Simulation summary

Within DFT-r2SCAN, K3AuSi4 (Pmmn) is found to have a G-modulus of 12 GPa and an elastic modulus (E) of 31 GPa.

dysprosium oxide (P-3m1) was studied in r2SCAN+rVV10, where its G-modulus equals 59 GPa and its elastic modulus (E) equals 157 GPa. Experimentally, Dy2O3 (Ia-3) has a Young's modulus of 186 GPa (powder, sonic resonance). Experimentally, Dy2O3 (Mn2O3 type, Ia-3) has a shear modulus of 64.4 GPa (polycrystal, 298 K, resonance).

Within DFT-r2SCAN, ScHf2N2 (Immm) is found to have a G-modulus of 113 GPa and an elastic modulus (E) of 280 GPa.

SrCaCrNbO6 (Pc) was studied in r2SCAN+U, where its G-modulus equals 99 GPa and its elastic modulus (E) equals 252 GPa.

Within DFT-r2SCAN, LuPdAl (P-62m) is found to have a G-modulus of 32 GPa and an elastic modulus (E) of 87 GPa.

Li2BeSiO4 (Pc) was studied in DFT-r2SCAN, where its G-modulus equals 79 GPa and its elastic modulus (E) equals 193 GPa.

Within DFT-r2SCAN, Cu2ZnGeTe3S (Cm) is found to have a G-modulus of 28 GPa and an elastic modulus (E) of 73 GPa.

Within DFT-r2SCAN, Zr4CuGe (I422) is found to have a G-modulus of 42 GPa and an elastic modulus (E) of 112 GPa.

MgPt3O6 (Cmmm) was studied in r2SCAN+U, where its G-modulus equals 78 GPa and its elastic modulus (E) equals 209 GPa.

Mg2IrIn (F-43m) was studied in DFT-r2SCAN, where its G-modulus equals 27.7 GPa and its elastic modulus (E) equals 76.7 GPa.

Tl2CdSiTe4 (I-42m) was studied in r2SCAN+rVV10, where its G-modulus equals 13 GPa and its elastic modulus (E) equals 34 GPa.

Within DFT-r2SCAN, SrAg2Se2 (P-3m1) is found to have a G-modulus of 18 GPa and an elastic modulus (E) of 49 GPa.